Calculated properties

LiCdBS₃ [Cc, No. 9] / r2SCAN+rVV10 / crystallographic density D_x 3.38 g/cm³ / energy relative to competing phases 35 meV per atom / E_coh 3.91 eV/atom
Cu₃Co₂AlO₆ [P3̄m1, No. 164] / r2SCAN+U / formation energy -1.50 eV/atom
Mg2CoH6 [Fm-3m] / r2SCAN, from the Fermi surface / direction-averaged plasma frequency 3.39 eV
Bi₈SiF₆ [P422, No. 89], wavelength: 193 / HSE06 / HSE06 refractive index at 193 nm 0.84 / Δn at 193 nm (HSE06 bands) 0.407
SrAc₂Si₂O₈ [R3̄m, No. 166] / r2SCAN+rVV10 / formation energy -3.53 eV/atom
TiVO4 [Cmmm], (010) surface / PBEsol / surface energy per unit area 0.39 J/m²
GeSiBr [P6₃/mmc, No. 194], temperature: 300, bands: hse06, carriers: electrons, doping: 19 / phonons at Γ and the response to a field (r2SCAN+rVV10) / AMSET input static dielectric constant ε_0 7.8 / effective polar optical phonon energy 15 meV
Ge₂Se₃ [Cmcm, No. 63] / r2SCAN+rVV10 / crystallographic density D_x 4.55 g/cm³ / energy relative to competing phases 28 meV per atom / E_coh 3.48 eV/atom
HoCu₃CrTi₃O₁₂ [R3̄, No. 148] / r2SCAN+U / modulus of rigidity (G) 124 GPa / elastic modulus (E) 316 GPa
half-Heusler ScNiSb [F-43m], temperature: 300, bands: hse06, carriers: holes, doping: 19 / AMSET without the carriers' screening of phonons (r2SCAN's bands fitted to HSE06's, with spin-orbit coupling) / AMSET-calculated hole mobility μ_h at 300 K 403 cm²/(V s) / hole drift mobility along the second-best axis at T = 300 K from AMSET 403 cm²/(V s) / POP share of the total hole scattering rate at 300 K (pure crystal) 94 % / inverse hole lifetime due to polar phonons in the impurity-free crystal at 300 K 10.8 per ps / hole mobility at p = 10¹⁹ cm⁻³ and 300 K (AMSET) 204 cm²/(V s) / electrical conductivity σ computed with AMSET for 10¹⁹ cm⁻³ hole doping at 300 K 327 S/cm; vs experiment: hole mobility 24 cm²/(V s) (polycrystal, 295 K, Hall mobility, Hall effect)
NdYbHf₂Si₈C₃N₁₁ [P1, No. 1] / r²SCAN / formation energy -1.27 eV/atom
Ba₃C [P6₃/mcm, No. 193], (112̄0) surface plane / r2SCAN+D3 / surface energy per unit area 0.26 J/m²